formula, space group, case, theory, result, observed
Pd2Sn3, P63/mmc, -, hybrid DFT (HSE06), calculated bandgap 0.0 eV, -
Nb4MnRu, Pmma, -, DFT (r2SCAN), mean density of states in a window of roughly ±0.4 eV centred on EF 0.665 states/eV per atom; E − E(Pmmn ordering) 5.817 meV/atom, -
monoclinic GdNbO4, -, "+2% strain along the [010] axis, no transverse cell relaxation", PET-OMat-S (machine-learned potential), E_strained − E_unstrained 3.006 meV/atom; applied uniaxial stress (σ > 0 for tension) 3.506 GPa, -
FrCsPtH2, "P4/mmm, tetragonal", -, PET-MAD-S 1.6+D3(BJ) (machine-learned potential), ΔEf -0.4 eV atom⁻¹, -
TiRuBr6, "P-31m, trigonal", -, r²SCAN+rVV10, calculated bandgap 0.9 eV, -
Rb2LiAsF6, "Fm-3m, cubic", -2.4% strain applied along the [001] axis, DFT (r2SCAN), E_strained − E_unstrained 1.070 meV/atom; applied uniaxial stress (σ > 0 for tension) -1.016 GPa, -
Ru2CoNiAl4, "P4mm, tetragonal", -, PBEsol+SOC, mean density of states in a window of roughly ±0.2 eV centred on EF 0.591 states/eV per atom, -
NbV2C, "Cmcm, orthorhombic", -, rev-vdW-DF2, ΔEf -0.4 eV atom⁻¹, -
C2N4O4Te3, "C2/c, monoclinic", +2% strain applied along the [100] axis, HSEsol, calculated bandgap 1.3 eV, -
langasite-type Sr3Fe3Si2SbO14, -, parallel spin alignment, rMGGAC, largest on-site spin moment 4.163 μB, "Sr3Fe3Si2SbO14 (P321): ordered moment = 4.31 μB (for Fe, 1.8 K, neutron powder diffraction)"
BiN2F5, Immm, on the lattice of SbN2F5, GW (G₀W₀@HSE06), calculated smallest direct gap 7.559 eV, -
MnIn, P4/mmm, -, hybrid DFT (HSE06), bulk modulus B 60 GPa, -